Computed values

We ran PW91 on the (11-20) face of ordered Mg0.25Cd0.5Zn0.25S (P3m1, no. 156) (10.0 Å slab) and found that its conduction band minimum below the vacuum level is 3.73 eV. When BaSrTiSnO6 (Pmmm, no. 47) is calculated with DFT (PBEsol), the calculated energy band gap is 2.70 eV. When CuAlCr4S8 (F-43m, no. 216) is calculated with DFT (PBE), the lattice constant a is 9.963 Å. Measurements on it find a = 9.903 Å (cubic breathing pyrochlore (A-site ordered spinel), 25 K, powder XRD). When Ge substituting for Si in FeB-type TiSi (Pnma) (25% Ge) is calculated with DFT (r2SCAN), the mean density of states in a window of roughly ±0.4 eV centred on E_F is 0.387 states/eV per atom. When Hf4SnGeSi2O16 (P-4m2) is calculated with DFT (PBEsol), the mass per unit volume is 7.287 g cm⁻³, the mean nearest-neighbor separation is 1.797 Å, the lattice constant a is 6.665 Å, the length of lattice vector c is 6.246 Å, the average distance between Sn and its 4 nearest neighbours is 1.909 Å and the average distance between Ge and its 4 nearest neighbours is 1.746 Å. When the (11-20) face of Cs2O (R-3m, no. 166) (6.4 Å slab) is calculated with PBE+D3(BJ), the calculated direct gap E_g,dir is 0.629 eV. In the lab, bulk Cs2O (R-3m) shows a smallest direct gap of 2.2 eV (powder, 4.2 K, optical absorption). We ran DFT (PBEsol) on Co (Fd-3m) and found that its magnetization M is 1.72 μB/atom. Experimentally, Co (hcp, P63/mmc) has a saturation moment per atom of 1.7 μB. When a neutral Si-on-Sn antisite (next to 1 Ge and 3 Si) in SnGeSi (P3m1) (36-atom cell, from the pure elements) is calculated with MACE-MPA-0 (machine-learned potential), the E_form is -0.22 eV. We ran DFT (LDA) on the (100) face of ordered Sn0.5Ge0.5 (Pmma, no. 51) (H-passivated thin film, t = 10.8 Å) and found that its valence band maximum below the vacuum level is 4.49 eV. When Bi3SbTe6 (R3m, no. 160) is calculated with r2SCAN+rVV10, the calculated widest gap in the density of states around E_F is 0.567 eV and the calculated energy of the lowest unoccupied state relative to the highest occupied state is 0.567 eV. We ran DFT (PBEsol) on a zinc dopant on a germanium site (Zn(Ge)) (site 4 of 4) in ordered WGe0.8Si1.2 (P1, no. 1) (1/8 substitution) and found that its mean density of states in a window of roughly ±0.4 eV centred on E_F is 0.230 states/eV per atom. We ran PET-MAD-S 1.6 (machine-learned potential) on ordered TaAs0.75P0.25 (C2, no. 5) and found that its E_form is -0.72 eV atom⁻¹. When the (11-20) face of Ni2AuAlSb2 (R3m, no. 160) (6.2 Å slab) is calculated with DFT (PBEsol) (remark: doubtful), the mean density of states in a window of roughly ±0.2 eV centred on E_F is 0.654 states/eV per atom. When a neutral Zr vacancy in ZrTiN2 (P4/mmm) (32-atom cell) is calculated with DFT (PBE), the average nearest-neighbor outward relaxation at the defect site is 0.011 Å and the maximum host-atom displacement is 0.118 Å. When neutral aluminum on the gallium site (Al(Ga)) in ordered Al0.5Ga0.5N (R-3m, no. 166) (calculated in a cell of 28 atoms) is calculated with PBE0@PBE, the calculated widest gap in the density of states around E_F is 4.323 eV and the calculated energy of the lowest unoccupied state relative to the highest occupied state is 4.323 eV. When Sn2GeSe6 (R-3, no. 148) is calculated with PET-OMAD-S+D3(BJ) (machine-learned potential), the cell volume per atom is 22.3 A^3/atom.